HfO4V(010) (Cmmm, orthorhombic) (13.2 Å thin film) was studied in DFT (PBEsol), where its net moment equals 0.17 μB per atom.

LiSc(110) (P4/mmm, tetragonal) (12.5 Å thin film) was studied in r2SCAN+rVV10, where its work function equals 3.16 eV.

A neutral vacancy on the La sublattice in Ge2LaNi2 (I4/mmm, tetragonal) (supercell size: 25 atoms) was studied in DFT-LDA (remark: doubtful: the average over energy may be far from the value at the Fermi level itself, and can even change the other way), where its density of states within about 0.4 eV of the Fermi level equals 0.749 states/eV per atom.

A neutral Si vacancy in Co3NiGeSi3 (R3) (32-atom cell, from the pure elements) was studied in DFT (PBEsol), where its defect formation energy equals 1.44 eV.

Within revPBE, a (001) thin film of CoFe (around 8 Å thick, {110} surface in the parent cubic setting, substitutional Mn on the outermost Fe sites) is found to have a net moment of 2.26 μB per atom.

Within DFT (PBEsol), a neutral vacancy on the Ge sublattice (site 4 of 7) in Ge7Si5 (P3m1, trigonal) (supercell size: 48 atoms) (remark: doubtful) is found to have a net spin moment of the cell of 0.222 μB and a largest spin moment on one atom of 0.047 μB.

A substitutional La impurity at the Ba site in BaPt5 (P6/mmm, hexagonal) (doped with 25% lanthanum and biaxially strained by -1.5% in the (0001) plane) was studied in SCAN, where its density of states within about 0.4 eV of the Fermi level equals 0.582 states/eV per atom.

A neutral vacancy on the Br sublattice (site 2 of 2) in Br3Cl3Ru2 (Amm2, orthorhombic) (supercell size: 32 atoms) was studied in rVV10 (remark: doubtful: the average over energy may be far from the value at the Fermi level itself, and can even change the other way), where its density of states within about 0.4 eV of the Fermi level equals 0.632 states/eV per atom.

Within SevenNet-l3i5 (machine-learned potential), Al5AsP4(11-20) (R3m, rhombohedral) (7.9 Å thin film) is found to have a surface energy of 0.84 J/m².

Within DFT (PBEsol), HgPbS2(11-20) (R3m, rhombohedral) (4.1 Å thin film) is found to have a surface energy of 0.17 J/m².

t-HfO2 (with +3% equibiaxial strain applied parallel to (001)) was studied in DFT (PBE), where its calculated widest gap near the Fermi level equals 4.310 eV and its calculated gap between filled and empty levels equals 4.310 eV. In the lab, unstrained HfO2 (phase not stated) shows a band gap of 5.8 eV.

Within r2SCAN meta-GGA, an atomically thin sheet of α-Bi2Se3 (N = 3 layers) is found to have an electron affinity of 5.04 eV.

NaCl-type CaTe(110) (6.7 Å thin film) was studied in revPBE, where its electron affinity equals 2.76 eV. When CaTe (Fm-3m) is measured, the electron affinity is 3.53 eV (temperature dependence of conductivity and thermionic emission).

MoTaW(100) (Fmm2, orthorhombic) (8.0 Å thin film) was studied in DFT (PBE), where its mean distance to the nearest neighbour equals 2.629 Å, its distance between the film's outermost nuclei equals 6.411 Å and its shortest distance between two atoms equals 2.558 Å.

Within SevenNet-0 (machine-learned potential), a neutral vacancy on the H sublattice in AsHSr2 (P4/mmm, tetragonal) (relative to the pure elements, supercell of 32 atoms) is found to have a defect formation energy of 0.84 eV.

Within MS2, Cs2F6Si(110) (Fm-3m, cubic) (6.3 Å thin film) is found to have an electron affinity of 1.05 eV.